Computed values

BaKI2Br in Pmmm, at 1.5 GPa, starting from the P21/m structure by r²SCAN => relative enthalpy ΔH vs. the Pmmm polymorph -162.3 meV atom⁻¹
Pt3GeS4 in Pmm2 by r²SCAN => DOS within ~0.2 eV of EF 0.486 states/eV per atom
Pb3Sb2O8 in C2/m by rev-vdW-DF2 => cell volume per atom 16.3 Å³ per atom
Cu2ZnGeSTe3 in Cm, +2.4% biaxial strain in the (001) plane, other dimensions held by r²SCAN => average nearest-neighbour interatomic distance 2.443 Å, minimum first-shell coordination distance d_min of Cu 2.310 Å, longest center-to-vertex distance in the Cu coordination polyhedron 2.629 Å
PbZr2P in P63/mmc by LDA => calculated bandgap energy 0.00 eV
VZrHf2N4 in Pmmm, under an applied pressure of 12 GPa by LDA => net magnetization 0.00 Bohr magnetons per atom
Al2ZnAg2S5 in Cm by HSE => calculated bandgap energy 2.35 eV
Sr5N2SeS in Cm by GGA-PBEsol => orientationally averaged effective hole mass (harmonic average) 1.810 m_e
NiAlO3 in R3c by GGA-PBEsol => DOS within ~0.2 eV of EF 0.244 states/eV per atom, isotropic shear modulus μ (Hill approximation) 113.0 GPa, E_VRH 292.8 GPa, c11 393.5 GPa, c12 171.2 GPa, c13 157.8 GPa
C3H5ClN2S in P21/c by HSE06+D3 => calculated minimum direct band gap 5.434 eV, orientationally averaged effective hole mass (harmonic average) 3.604 m_e
2H-WTe2 by r2SCAN+rVV10 => cell volume per atom 25.8 Å³ per atom
Fe2CoPt8 in C2/m by GGA-PBEsol => crystallographic density Dx 18.53 g/cm^3, average nearest-neighbour interatomic distance 2.633 Å, unit-cell parameter a 13.82 Å, cell parameter along the b axis 3.833 Å, c-axis length 6.059 Å, angle between the a and c axes of the conventional cell 104.8 degrees
ordered InP0.5As0.5 in Pm, +1.5% biaxial strain in (100), no Poisson relaxation by r²SCAN => average nearest-neighbour interatomic distance 2.602 Å, minimum first-shell coordination distance d_min of P 2.572 Å, longest center-to-vertex distance in the P coordination polyhedron 2.604 Å
B2Al5P7 in R3m by GGA-PBEsol => cell volume per atom 17.9 Å³ per atom
Ni2CoSi2 in I4/mmm by r²SCAN => calculated bandgap energy 0.00 eV
ordered TiTa0.5Nb0.5NiAl5 in I4/mmm by r²SCAN => calculated bandgap energy 0.00 eV
AlBi2S4I in C2/m, (001) biaxial strain, ε = +2% by SOGGA11-X => calculated minimum direct band gap 3.917 eV, median ħω of optical transitions 6.484 eV
Hf3Ir4Si4 in Immm by vdW-DF2 => DOS within ~0.4 eV of EF 0.471 states/eV per atom
Ru3SrBa2O9 in R-3m by LDA => DOS within ~0.4 eV of EF 0.596 states/eV per atom
Cu4Y2As5 in I4/mmm, uniaxial strain ε = +0.8% along [110] by MS-PBEl => calculated bandgap energy 0.00 eV
Hf2CN4 in P-3m1 by HSE => calculated bandgap energy 3.53 eV
NiCo7 in P-6m2 by r²SCAN => cell volume per atom 10.6 Å³ per atom
CuNb7 in I4/mmm by r²SCAN => cell volume per atom 17.3 Å³ per atom
TaCd2N3 in C2/m, +2.4% strain along the [100] axis, no transverse cell relaxation by HSE => calculated bandgap energy 2.11 eV
Ir6NbTi5 in Immm by r²SCAN => ΘD (elastic) 357.1 K
RaO in P63/mmc by r²SCAN => cell volume per atom 22.7 Å³ per atom
CuRu2Ti3 in P-3m1, keeping the Ti3Co2Cu lattice by r²SCAN => average nearest-neighbour interatomic distance 2.606 Å, mean distance d_avg of the 14 nearest atoms from the Ru site 2.790 Å
Li2Si3O7 in Pbcm, uniaxial strain ε = +0.8% along [100] by PET-OMat-S (machine-learned potential) => cell volume per atom 12.4 Å³ per atom; vs measured: unstrained Li2Si3O7 (Pbcm): volume 11.95 Å³/atom (298 K, diffraction)
Pt2Co5Ir in Amm2 by GGA-PBEsol (remark: doubtful: two programs disagree under PBEsol) => DOS within ~0.2 eV of EF 0.907 states/eV per atom
Au3Li2Er in P4/mmm, keeping the LaLi2Au3 lattice by HSEsol (remark: doubtful: the run may have ended in a false, metastable or unconverged electronic or spin state) => DOS within ~0.2 eV of EF 0.491 states/eV per atom, spin polarization near EF -49.18 %, largest single-site spin moment (m_max) 2.352 μB
SnSiSSe3 in P21/m by PET-OMAD-S+D3(BJ) (machine-learned potential) (remark: doubtful: it relaxed to a cell whose proportions differ from the given one's by over 8%; without LO-TO splitting) => ω_max(Γ) 422 cm⁻¹
AgSr8N4 in R-3m by PET-OMAD-S (machine-learned potential) => lowest zone-center optical phonon frequency (negative if imaginary) 44.80 cm⁻¹